DFT results

Ag2MoI4O14 (C2/c)
functional: HSE06+D3
volume: 14.4 Å³ per atom
expt.: volume = 14.80 Å³/atom (293 K, diffraction)

Ba2CuTeO6 (C2/m)
functional: LDA
volume: 13.5 Å³ per atom
expt.: Ba2CuTeO6 (I4/m): volume = 13.50 Å³/atom (diffraction)